At the optB88-vdW level, a neutral Al-on-Sc antisite in Y2ScAlN4 [R-3m] (32-atom cell) shows a theoretical largest E$_g$ near the Fermi energy of 0.423 eV and a theoretical ε(lowest unoccupied) − ε(highest occupied) of 0.423 eV.
According to PW91, CdInAlO$_4$ [Imma, no. 74] has a theoretical largest E$_g$ near the Fermi energy of 1.537 eV and a theoretical ε(lowest unoccupied) − ε(highest occupied) of 1.537 eV.
According to PBEsol, a neutral Cd antisite on the S site in rocksalt cadmium sulfide [Fm$\bar{3}$m, no. 225] (32-atom simulation cell) has a theoretical largest E$_g$ near the Fermi energy of 0.238 eV and a theoretical ε(lowest unoccupied) − ε(highest occupied) of 0.000 eV. In the lab, undoped CdS (wurtzite, P63mc) shows a band gap of 2.42 eV (at Γ).
At the r2SCANh level, Sb substituting for Si in olivine-type Mn2SiS4 [Pnma] (1 in 4) (remark: not the ground state) shows a theoretical largest E$_g$ near the Fermi energy of 0.716 eV, a theoretical ε(lowest unoccupied) − ε(highest occupied) of 0.000 eV, a total magnetization of the cell of 39 μB and a largest local spin magnetic moment μ$_{spin}$ of 4.501 μB.
At the PBE level, a Cl atom occupying an O lattice site (site 3 of 3) in tantalum pentoxide [Cmmm, no. 65] (1/20 substitution) shows a theoretical largest E$_g$ near the Fermi energy of 2.410 eV and a theoretical ε(lowest unoccupied) − ε(highest occupied) of 0.000 eV. Experiment gives undoped Ta2O5 (phase not stated) a band gap of 3.9 eV.
At the PBEsol level, a Mg atom occupying a Li lattice site in lithium zinc nitride [F$\bar{4}$3m, no. 216] (1/16 substitution) shows a theoretical largest E$_g$ near the Fermi energy of 0.539 eV and a theoretical ε(lowest unoccupied) − ε(highest occupied) of 0.000 eV. As measured, undoped LiZnN (F-43m) has a band gap of 1.98 eV (photoacoustic spectroscopy).
According to r²SCAN, Hf$_3$TiO$_8$ [I$\bar{4}$2m, no. 121] has a theoretical largest E$_g$ near the Fermi energy of 3.817 eV and a theoretical ε(lowest unoccupied) − ε(highest occupied) of 3.817 eV.
At the HSE06 level, Na substituting for K in KLaHf2O6 [I-42m] (1 in 4) shows a theoretical largest E$_g$ near the Fermi energy of 5.666 eV and a theoretical ε(lowest unoccupied) − ε(highest occupied) of 5.666 eV.
At the r²SCAN level, a neutral O vacancy (4-fold site) in lanthanum yttrium oxide [P3m1, no. 156] (30-atom simulation cell) shows a theoretical largest E$_g$ near the Fermi energy of 3.321 eV and a theoretical ε(lowest unoccupied) − ε(highest occupied) of 0.806 eV.
According to PBE+D2, Mg$_4$GeSiO$_8$ [P3m1, no. 156] has a theoretical largest E$_g$ near the Fermi energy of 4.118 eV and a theoretical ε(lowest unoccupied) − ε(highest occupied) of 4.118 eV.
According to r2SCAN+D3(BJ), P substituting for Sb in Al4SbAs3 [P-43m] (1 in 4) has a theoretical largest E$_g$ near the Fermi energy of 1.310 eV and a theoretical ε(lowest unoccupied) − ε(highest occupied) of 1.310 eV.
According to HSE06, a C atom occupying a N lattice site in γ-germanium nitride (1/16 substitution) has a theoretical largest E$_g$ near the Fermi energy of 1.519 eV, a theoretical ε(lowest unoccupied) − ε(highest occupied) of 0.000 eV, a total magnetization of the cell of 1 μB and a largest local spin magnetic moment μ$_{spin}$ of 0.351 μB.
According to PBE, monoclinic hafnium oxide [P2$_1$/c, no. 14] has a theoretical largest E$_g$ near the Fermi energy of 4.067 eV and a theoretical ε(lowest unoccupied) − ε(highest occupied) of 4.067 eV. In the lab, it shows a band gap of 6.0 eV (monoclinic, approximate).
At the r²SCAN level, a neutral Y-on-Sc antisite (site 2 of 2) in YSc2In2N5 [R3m] (30-atom cell) shows a theoretical largest E$_g$ near the Fermi energy of 1.159 eV and a theoretical ε(lowest unoccupied) − ε(highest occupied) of 1.159 eV.
At the HSEsol level, Cd$_3$Hg$_3$SSe$_5$ [P3m1, no. 156] shows a theoretical largest E$_g$ near the Fermi energy of 0.456 eV and a theoretical ε(lowest unoccupied) − ε(highest occupied) of 0.456 eV.
According to RPBE, Ti substituting for Sc in thortveitite (Sc2Si2O7) [C2/m] (1 in 10) has a theoretical largest E$_g$ near the Fermi energy of 3.237 eV and a theoretical ε(lowest unoccupied) − ε(highest occupied) of 0.499 eV.
According to HSE06@PBE, a 2D sheet of BiSbTe$_3$ has a theoretical largest E$_g$ near the Fermi energy of 1.232 eV and a theoretical ε(lowest unoccupied) − ε(highest occupied) of 1.232 eV.
At the PBEsol level, a neutral O vacancy (site 6 of 8) in LiGaMo$_2$O$_8$ [P$\bar{1}$, no. 2] (24-atom simulation cell) shows a theoretical largest E$_g$ near the Fermi energy of 1.518 eV and a theoretical ε(lowest unoccupied) − ε(highest occupied) of 1.373 eV.
According to HSE06, a neutral W vacancy in alpha-tungsten trioxide [P4/nmm, no. 129] (32-atom simulation cell) has a theoretical largest E$_g$ near the Fermi energy of 0.495 eV, a theoretical ε(lowest unoccupied) − ε(highest occupied) of 0.000 eV, a total magnetization of the cell of 6 μB and a largest local spin magnetic moment μ$_{spin}$ of 2.155 μB. As measured, undoped WO3 (P21/c) has a band gap of 2.7 eV.
According to PBE+D3, IGZO [R3m, no. 160] has a theoretical largest E$_g$ near the Fermi energy of 1.224 eV and a theoretical ε(lowest unoccupied) − ε(highest occupied) of 1.224 eV. Measurements on InGaZnO4 (R-3m) find a band gap of 3.5 eV (single crystal).
At the PBEsol level, an Al atom occupying a Ge lattice site (next to 4 Ge) in Ge$_2$Si [Imma, no. 74] (1/20 substitution) shows a theoretical largest E$_g$ near the Fermi energy of 0.260 eV and a theoretical ε(lowest unoccupied) − ε(highest occupied) of 0.000 eV.
According to PBE0@PBE, a neutral O vacancy (next to 1 Cd and 3 In) in CdZnIn$_4$O$_8$ [F$\bar{4}$3m, no. 216] (28-atom simulation cell) has a theoretical largest E$_g$ near the Fermi energy of 1.788 eV and a theoretical ε(lowest unoccupied) − ε(highest occupied) of 1.788 eV.
According to rev-vdW-DF2, Se substituting for N (site 4 of 8) in Si3Ge3N8 [Cc] (1 in 16) has a theoretical largest E$_g$ near the Fermi energy of 1.465 eV and a theoretical ε(lowest unoccupied) − ε(highest occupied) of 0.000 eV.
At the r²SCAN level, Al substituting for Si in ZnCdGeSiO6 [R3] (1 in 4) shows a theoretical largest E$_g$ near the Fermi energy of 3.097 eV and a theoretical ε(lowest unoccupied) − ε(highest occupied) of 0.000 eV.
At the PBE0@PBE level, a Bi atom occupying a Si lattice site (site 2 of 2) in GeSi$_5$N$_8$ [I$\bar{4}$, no. 82] (1/20 substitution) shows a theoretical largest E$_g$ near the Fermi energy of 2.079 eV, a theoretical ε(lowest unoccupied) − ε(highest occupied) of 1.826 eV, a total magnetization of the cell of 1 μB and a largest local spin magnetic moment μ$_{spin}$ of 0.124 μB.
At the HSE06@PBE level, a Mo atom occupying a Ta lattice site (site 1 of 3) in Ta$_3$NbN$_4$O$_4$ [Cm, no. 8] (1/12 substitution) (remark: doubtful) shows a theoretical largest E$_g$ near the Fermi energy of 1.529 eV.
According to HSEsol, W$_2$Se$_3$Te [P3m1, no. 156] has a theoretical largest E$_g$ near the Fermi energy of 1.162 eV and a theoretical ε(lowest unoccupied) − ε(highest occupied) of 1.162 eV.
According to LDA, a neutral Y vacancy in yttrium nitride [P6$_3$/mmc, no. 194] (48-atom simulation cell) (remark: doubtful: the moment doesn't fit the electron count, so bands are partly filled on this k-mesh) has a theoretical largest E$_g$ near the Fermi energy of 1.045 eV and a theoretical ε(lowest unoccupied) − ε(highest occupied) of 0.000 eV. In experiments on undoped YN (Fm-3m), the band gap is 1.5 eV.
At the SCAN level, a Nb atom occupying a Mo lattice site in a sheet of molybdenum diselenide (Nb doping level: 8.33%) shows a theoretical largest E$_g$ near the Fermi energy of 1.623 eV and a theoretical ε(lowest unoccupied) − ε(highest occupied) of 0.000 eV.
At the HSE06@PBE level, a neutral Zn interstitial in Zn4GeSiO8 [I-4] (28-atom cell) shows a theoretical largest E$_g$ near the Fermi energy of 3.815 eV and a theoretical ε(lowest unoccupied) − ε(highest occupied) of 3.815 eV.
At the PBE level, the neutral Ba self-interstitial in KBa$_4$Sb$_3$O [I4/mcm, no. 140] (36-atom simulation cell) shows a theoretical largest E$_g$ near the Fermi energy of 0.704 eV and a theoretical ε(lowest unoccupied) − ε(highest occupied) of 0.000 eV.
According to PBEsol, Hg substituting for Ga in GaAl3O6 [R3] (1 in 4) has a theoretical largest E$_g$ near the Fermi energy of 3.306 eV and a theoretical ε(lowest unoccupied) − ε(highest occupied) of 0.000 eV. As measured, GaAl3O6 (alloy, R-3c) has a band gap of 7.88 eV (film, XPS energy-loss onset).